Computed values

Mg$_{3}$In$_{2}$P$_{4}$ [C2/c], at 6 gigapascals; DFT (r2SCAN); mean atomic volume: 20.7 Å^3/atom
C$_{10}$H$_{4}$Cl$_{5}$NO$_{2}$S [P$\bar{1}$], uniaxial [001] strain of -2%; HSE06+D3(BJ); calculated minimum direct energy gap: 3.336 eV; E$_{strained}$ − E$_{unstrained}$: 0.134 meV per atom; uniaxial stress (+ tensile, − compressive): -0.199 GPa
Nb2MoS2Se4 [P3m1], +2.4% uniaxial strain along [11-20]; HSE06+D3(BJ); average DOS within approximately ±0.2 eV of the Fermi level: 0.404 states/eV per atom
InNbO$_{4}$ [P2/c], +1.6% [100] uniaxial strain, lateral dimensions fixed; DFT (r2SCAN); electron effective mass m*: 1.12 mₑ
orthorhombic Sm-Y-Mn-Sn compound Sm₂YMn₄Sn₄ [Immm]; PET-OMat-S (machine-learned potential) (remark: without LO-TO splitting); top zone-centre optical mode: 212 cm-1
ZrMoWO$_{8}$ [Cm], uniaxial [010] strain of -1.5%; evGW0@PBEsol; calculated VBM–CBM gap: 4.97 eV
W$_{2}$Ru [I4/mmm]; SCAN+rVV10; mean atomic volume: 15.1 Å^3/atom
Co$_{5}$Pd$_{4}$ [I4/mmm]; WC; magnetic moment: 1.16 μ_B/atom
Sc2CI2 [P-3m1], -0.5% biaxial strain in the (0001) plane; vdW-DF3-opt1; mean atomic volume: 22.4 Å^3/atom
SrPtPb [P6$_{3}$/mmc]; hybrid DFT (HSE06); average DOS within approximately ±0.2 eV of the Fermi level: 0.349 states/eV per atom
C6H4Br2O2Se [Pc], at 0.5 GPa; r²SCAN+D3(BJ)-ATM; mean atomic volume: 13.4 Å^3/atom [experimental value: C6H4Br2O2Se (Pc) at ambient pressure: volume = 13.96 Å³/atom (120 K, diffraction)]
CdI$_{2}$, freestanding sheet; DFT (LDA); directionally averaged hole effective mass (harmonic mean): 0.601 mₑ
MgScAlTe$_{4}$ [I$\bar{4}$]; DFT (r2SCAN); mean atomic volume: 34.9 Å^3/atom
IrNi6Cu5 [Immm]; DFT (r2SCAN); average DOS within approximately ±0.4 eV of the Fermi level: 0.974 states/eV per atom; spin polarization ratio near the Fermi energy: -42.22 %; largest atomic spin magnetic moment: 0.645 Bohr magnetons
Sr$_{2}$TeSe$_{2}$ [I4/mmm], at 1 gigapascals; rMS-RPBEl; calculated minimum direct energy gap: 1.677 eV
Pb2IrO4 [P4/mmm]; vdW-DF-cx; average DOS within approximately ±0.4 eV of the Fermi level: 0.769 states/eV per atom
PbH$_{3}$BrClF [Pnma], at 4 gigapascals; r²SCAN+D3(BJ) (remark: without LO-TO splitting); top zone-centre optical mode: 1978 cm-1
Ge3PO4F3 [R3]; hybrid DFT (HSE06); calculated minimum direct energy gap: 5.743 eV
In$_{3}$GaN$_{2}$As$_{2}$ [Cm]; DFT (r2SCAN); unit-cell parameter a: 12.40 angstrom; b-axis lattice constant: 3.850 angstrom; c-axis lattice parameter: 6.749 angstrom; ρ$_{calc}$: 6.181 g/cc; avg. NN distance r$_{NN}$: 2.202 angstrom; angle β between the conventional lattice vectors a and c: 99.14 degrees
Ta3WGe3 [R3m]; DFT (r2SCAN); ρ$_{calc}$: 13.41 g/cc; avg. NN distance r$_{NN}$: 2.750 angstrom; unit-cell parameter a: 2.942 angstrom; c-axis lattice parameter: 46.80 angstrom; average distance from the Ge site to its 6 nearest neighbors: 2.763 angstrom
Cd$_{2}$NiC$_{10}$N$_{4}$O$_{8}$H$_{14}$Cl$_{4}$ [P$\bar{1}$]; DFT-PBEsol; Voigt–Reuss–Hill shear modulus: 8.92 GPa; Young's modulus (Voigt–Reuss–Hill average): 23.39 GPa; largest atomic spin magnetic moment: 1.569 Bohr magnetons; ν$_{VRH}$: 0.311; polycrystalline longitudinal sound velocity: 3.693 km/s; S-wave velocity of the polycrystalline material: 1.932 km/s
Au$_{4}$TeSe$_{5}$ [I4/m]; DFT-PBEsol; index of refraction at 589 nm: 1.792; extinction coefficient at 193 nm: 1.637
CdHgZn6Te8 [Cm]; DFT (r2SCAN); directionally averaged hole effective mass (harmonic mean): 0.270 mₑ
CdHfPd$_{2}$ [Fm$\bar{3}$m]; DFT (LDA) (remark: without LO-TO splitting); top zone-centre optical mode: 168 cm-1